Formula  Symmetry  Case  Theory  Remark  Result  measured
In2NSb  P3m1  -  r2SCAN+SOC  -  volume 22.9 Å³ per atom  -
Y2C3N6  C2/m  under biaxial strain of -1.5% in the (001) plane  r²SCAN  without LO-TO splitting  top optical phonon 2116 cm⁻¹  -
CsKAuAs  Ama2  -  r²SCAN  -  mean electron mass 0.64 electron masses  -
ordered Mg0.5Hg0.5S0.75Se0.25  R3m  -  PET-OMat-S (machine-learned potential)  -  shear modulus (Hill average) 16.61 GPa; Young's modulus (Hill average) 44.81 GPa; elastic constant C11 77.57 GPa; elastic constant C12 38.89 GPa; elastic constant C13 32.85 GPa; elastic constant C33 79.69 GPa  -
Ti6CdCu2  Fmmm  -  r²SCAN  -  mean distance from Cu to its 12 nearest neighbours 2.831 Å  -
ordered Hf0.5Ti0.5O2  P2_1/m  -  GGA-PBEsol  -  energy of formation -3.36 eV per atom  HfTiO4 (orthorhombic alpha-PbO2 type, disordered, Pbcn): formation enthalpy = -2034 kJ/mol, or -3.513 eV/atom (powder, 298 K, oxide-melt solution calorimetry with tabulated oxide enthalpies)
MgNbCu4  F-43m  -  PET-MAD-S 1.6 (machine-learned potential)  -  lowest optical phonon at the zone centre (negative if imaginary) 95.27 cm⁻¹  -
TiPdRhGa  I-4m2  -  SOGGA  -  volume 14.0 Å³ per atom  -
AgAlSe2  R-3m  -  LDA  -  calculated band gap 0.72 eV  AgAlSe2 (chalcopyrite, I-42d): band gap = 2.55 eV
Ba2AlVO6  Fm-3m  -  GGA-PBEsol  -  volume 11.7 Å³ per atom  -
CoGe2  I4/mcm  -  HSE  doubtful: it includes the strain energy of another functional's geometry  energy of formation 0.11 eV per atom  -
LiFeZr2O6  R3  -  WC  -  net moment 0.50 μB per atom  -
MnFePd  I4mm  -  GGA-PBEsol  not the ground state  net moment 2.23 μB per atom  -
ordered Mg0.75Zn0.25O  Pmmm  under biaxial strain of -2.4% in the (001) plane  r²SCAN  -  longest distance from Mg to its first shell of neighbours 2.103 Å; strain normal to the (001) plane 1.393 %  -
Ba3Lu4O9  R32  +5.4% shear deformation between [11-20] and [1-100]  GGA-PBEsol  -  calculated smallest direct gap 3.142 eV  unstrained Ba3Lu4O9 (R3): band gap = 5.64 eV (powder, diffuse reflectance)
Cu2CoSiS4  Pc  -  PET-OMat-S (machine-learned potential)  not the ground state  volume 17.9 Å³ per atom  Cu2CoSiS4 (I-42m): volume = 17.87 Å³/atom (diffraction)
Mg2Si  Fm-3m  +1.2% axial strain in the [001] direction  LDA  without LO-TO splitting  top optical phonon 288 cm⁻¹  unstrained Mg2Si (Fm-3m): highest zone-centre phonon = 266.9 cm⁻¹ (300 K, infrared-active TO mode)
LiRh2NiC  P4/mmm  -  r²SCAN  -  density 7.922 g/cm³; mean distance to the nearest neighbour 2.089 Å; lattice constant a 3.998 Å; lattice constant c 3.717 Å; mean distance from the Li site to its 12 nearest neighbours 2.762 Å  -
InScGaAl2N5  Cm  -  GW (G0W0@r2SCAN)  -  calculated band gap 3.36 eV  -
TiNb2Sn  Ama2  -  GGA-PBEsol  -  volume 17.9 Å³ per atom  -
BeAg2I3Br  Cm  -  r²SCAN  -  volume 34.1 Å³ per atom  -
Y4PAsBi2  P2/m  -  PET-OMat-S (machine-learned potential)  -  shear modulus (Hill average) 35.96 GPa; Young's modulus (Hill average) 90.82 GPa; Poisson's ratio (Hill average) 0.263; longitudinal speed of sound in a polycrystal 4.100 km/s; transverse speed of sound in a polycrystal 2.326 km/s; elastic Debye temperature 255.2 K  -
CdSc2ZrO  P4/mmm  -  GGA-PBEsol  -  volume 17.0 Å³ per atom  -
HfSn2Se6  C2/m  -  optB88-vdW  -  density of states within about 0.2 eV of the Fermi level 0.161 states/eV per atom  -
Cu2HgCl2Br2  C2  -  GGA-PBEsol  without LO-TO splitting  top optical phonon 250 cm⁻¹  -
ordered Ga0.75In0.25As0.5Sb0.5  Pmm2  -  GGA-PBEsol  -  bulk modulus 55 GPa  -
Sr2CdO3  Immm  -  MACE-MPA-0 (machine-learned potential)  -  volume 16.1 Å³ per atom  -
HfNi2Si2  I4/mmm  -1% uniaxial strain along [001]  r²SCAN  -  resistivity at 300 K 12.2 μΩ cm  -
ScIrCoAl  I-4m2  -  GGA-PBEsol  -  density of states within about 0.4 eV of the Fermi level 0.324 states/eV per atom  -
AgGeSiAs3  P1  -  GGA-PBEsol  -  density of states within about 0.4 eV of the Fermi level 0.182 states/eV per atom; highest zone-centre vibration of the computed cell 382.8 cm⁻¹  -
K3MgCdBiO6  C2  -  GGA-PBEsol  -  bulk modulus 84 GPa  -
TaSi4C3Ge2  Cm  -  r²SCAN  -  volume 14.3 Å³ per atom  -